Computed values

Task: estimate the DFT-r2SCAN result for InGaN2 in R-3m (remark: doubtful).
Answer: mean high-frequency relative permittivity 8.310 and orientationally averaged refractive index in the long-wavelength limit 2.883

Q: What does DFT-PBE give for lead bromide in No. 136?
A: The mean high-frequency relative permittivity is 5.049 and the orientationally averaged refractive index in the long-wavelength limit is 2.247.
When PbBr2 (Pnma) is measured, the refractive index is 2.53 (white light).

Q: What does DFT-PBE give for AlSc5N6 in No. 157 (remark: doubtful)?
A: The mean high-frequency relative permittivity is 7.282 and the orientationally averaged refractive index in the long-wavelength limit is 2.698.

Q: What does DFT-PBEsol give for Al5GaP3As3 in No. 156 ((0001)-plane biaxial strain: +2%, cell clamped out of plane) (remark: doubtful)?
A: The mean high-frequency relative permittivity is 9.586 and the orientationally averaged refractive index in the long-wavelength limit is 3.096.

Q: What does DFT-r2SCAN give for ZrSiC2 in R3m (+2.25% uniaxial strain along [0001]) (remark: doubtful)?
A: The mean high-frequency relative permittivity is 12.69 and the orientationally averaged refractive index in the long-wavelength limit is 3.562.

Task: estimate the DFT-PBEsol result for cesium hexafluoroniobate in No. 148 (uniaxial strain ∥ [0001]: -1.5%).
Answer: mean high-frequency relative permittivity 2.242, orientationally averaged refractive index in the long-wavelength limit 1.497 and birefringence Δn (n_e − n_o) 0.027

Q: What does DFT-PBEsol give for In2GaAlN4 in I-4 (+3% biaxial strain in the (001) plane) (remark: doubtful)?
A: The mean high-frequency relative permittivity is 7.203 and the orientationally averaged refractive index in the long-wavelength limit is 2.684.

Task: estimate the DFT-PBEsol result for ZnBeO2 in No. 156.
Answer: mean high-frequency relative permittivity 3.921

Q: What does DFT-PBEsol give for ordered Al0.25In0.75P in No. 215 (remark: doubtful)?
A: The mean high-frequency relative permittivity is 10.32 and the orientationally averaged refractive index in the long-wavelength limit is 3.212.

Q: What does DFT-PBEsol give for PtSn3S7Se in No. 160 (remark: doubtful)?
A: The mean high-frequency relative permittivity is 8.309 and the orientationally averaged refractive index in the long-wavelength limit is 2.882.

Q: What does DFT-PBEsol give for Mg3Ag2Te4 in P-43m (remark: doubtful)?
A: The mean high-frequency relative permittivity is 8.505 and the orientationally averaged refractive index in the long-wavelength limit is 2.916.

Q: What does DFT-PBEsol give for tetragonal perovskite barium titanate?
A: The mean high-frequency relative permittivity is 6.370, the orientationally averaged refractive index in the long-wavelength limit is 2.524 and the birefringence Δn (n_e − n_o) is -0.102.
When BaTiO3 (P4mm) is measured, the electronic permittivity is 5.8 (square of refractive index), the refractive index is 2.4 (average index) and the size of the birefringence is 0.07 (single crystal).

Task: estimate the AM05 result for TiPbSr2O6 in No. 123 (remark: doubtful).
Answer: mean high-frequency relative permittivity 5.845 and orientationally averaged refractive index in the long-wavelength limit 2.417

Q: What does DFT-PBEsol give for sodium hexafluoroantimonate in No. 225?
A: The mean high-frequency relative permittivity is 1.752, the orientationally averaged refractive index in the long-wavelength limit is 1.323, the birefringence Δn (n_e − n_o) is 0.000 and the wavenumber of the lowest-lying optical phonon at the Brillouin zone centre (negative if imaginary) is 15.84 1/cm.

Q: What does DFT-PBEsol give for wurtzite aluminum nitride ((0001) plane strained biaxially by +3%)?
A: The mean high-frequency relative permittivity is 4.659.
Measurements on unstrained AlN (P63mc) find an electronic permittivity of 4.6.

Task: estimate the DFT-PBEsol result for alpha-lithium aluminate in No. 166.
Answer: mean high-frequency relative permittivity 3.110, orientationally averaged refractive index in the long-wavelength limit 1.763 and birefringence Δn (n_e − n_o) -0.054
As measured, LiAlO2 (phase not stated) has a refractive index of 1.6038 (at 589 nm, least principal value).

Q: What does DFT-PBE give for Ba2ScTaO6 in P4/mmm (-2.4% biaxial strain in the (001) plane) (remark: doubtful)?
A: The mean high-frequency relative permittivity is 5.058 and the orientationally averaged refractive index in the long-wavelength limit is 2.249.

Task: estimate the DFT-PBEsol result for Ga2InP3 in No. 119 (uniaxial strain ∥ [100]: -1.2%) (remark: doubtful).
Answer: mean high-frequency relative permittivity 10.95 and orientationally averaged refractive index in the long-wavelength limit 3.308

Task: estimate the DFT-PBE result for Cd2MgTe3 in No. 119 (remark: doubtful).
Answer: mean high-frequency relative permittivity 7.585

Q: What does PBE+D3(BJ) give for WMoS2Se2 in P-6m2 (-0.5% biaxial strain in the (0001) plane) (remark: doubtful)?
A: The mean high-frequency relative permittivity is 13.04.

Q: What does DFT-PBE give for antiperovskite Na3OCl ((001)-plane biaxial strain: +2%, cell clamped out of plane)?
A: The mean high-frequency relative permittivity is 2.881, the orientationally averaged refractive index in the long-wavelength limit is 1.697 and the birefringence Δn (n_e − n_o) is -0.005.

Q: What does DFT-PBE give for cubic aluminum antimonide (uniaxial strain ∥ [001]: -1.5%)?
A: The mean high-frequency relative permittivity is 11.70.
Experimentally, unstrained AlSb (cubic, F-43m) has an electronic permittivity of 9.88.

Task: estimate the DFT-PBE result for Li3As in P6/mmm (remark: doubtful).
Answer: mean high-frequency relative permittivity 5.469 and orientationally averaged refractive index in the long-wavelength limit 2.339
In experiments on Li3As (P63/mmc), the refractive index is 2.28 (at 589 nm, only one index listed).

Q: What does DFT-PBEsol give for wurtzite ZnTe in P63mc (remark: doubtful)?
A: The mean high-frequency relative permittivity is 8.776 and the orientationally averaged refractive index in the long-wavelength limit is 2.962.
In the lab, ZnTe (F-43m) shows an electronic permittivity of 7.28. In the lab, ZnTe (zincblende, F-43m) shows a refractive index of 2.72 (at 2870 nm).